{"formula": "Hg7ZnSe3Te5", "sg": "R3m", "case": "+0.75% (0001) biaxial strain", "xc": "Stillinger-Weber (force field)", "volume [Å³/atom]": 31.1}
{"formula": "WVO4", "sg": "Cmmm", "case": "-1.2% [100] uniaxial strain", "xc": "PBE", "volume [Å³/atom]": 10.8}
{"formula": "Ca2MgCo9", "sg": "R3m", "xc": "PBE", "volume [Å³/atom]": 14.2}
{"formula": "AlSb", "sg": "I-4m2", "xc": "r2SCAN", "volume [Å³/atom]": 23.3, "measured": "AlSb (F-43m): volume = 28.86 Å³/atom (diffraction)"}
{"formula": "LaTaN2O", "sg": "Fmmm", "case": "-2% [010] uniaxial strain", "xc": "r2SCAN", "volume [Å³/atom]": 13.0}
{"formula": "AlMoCo6", "sg": "P-6m2", "case": "+1.6% biaxial strain in the (11-20) plane", "xc": "PBE", "volume [Å³/atom]": 11.7}
{"formula": "TiNbO4", "sg": "Cmmm", "xc": "WC", "volume [Å³/atom]": 11.1}
{"formula": "ZrTa3Si4", "sg": "Pm", "xc": "PBE", "volume [Å³/atom]": 16.0}
{"formula": "magnesium metasilicate", "sg": "C2/m", "case": "6 GPa", "xc": "SevenNet-l3i5 (machine-learned potential)", "volume [Å³/atom]": 9.8, "measured": "MgSiO3 (Pbca) at ambient pressure: volume = 10.39 Å³/atom (diffraction)"}
{"formula": "LiAlCr4S8", "sg": "F-43m", "xc": "MACE-MPA-0 (machine-learned potential)", "volume [Å³/atom]": 18.1}
{"formula": "fcc copper", "case": "2.5 GPa", "xc": "LDA", "volume [Å³/atom]": 11.0, "measured": "Cu (Fm-3m) at ambient pressure: volume = 11.81 Å³/atom (diffraction)"}
{"formula": "Pd4Ag5Sn3", "sg": "P3m1", "xc": "MACE-MPA-0 (machine-learned potential)", "volume [Å³/atom]": 18.0}
{"formula": "Cd3In2SnO8", "sg": "Cm", "case": "+0.8% (010) biaxial strain", "xc": "PBEsol", "volume [Å³/atom]": 14.4}
{"formula": "ZnMn2O4", "sg": "Imma", "case": "-1% biaxial strain in the (001) plane", "xc": "PBE", "volume [Å³/atom]": 10.8, "measured": "unstrained ZnMn2O4 (I41/amd): volume = 10.80 Å³/atom (diffraction)"}
{"formula": "Na2HgI4", "sg": "I-4", "case": "+2% biaxial strain in the (001) plane", "xc": "r2SCAN", "volume [Å³/atom]": 44.0}
{"formula": "germanium carbide", "sg": "P63/mmc", "case": "1 GPa", "xc": "rev-vdW-DF2", "volume [Å³/atom]": 15.6}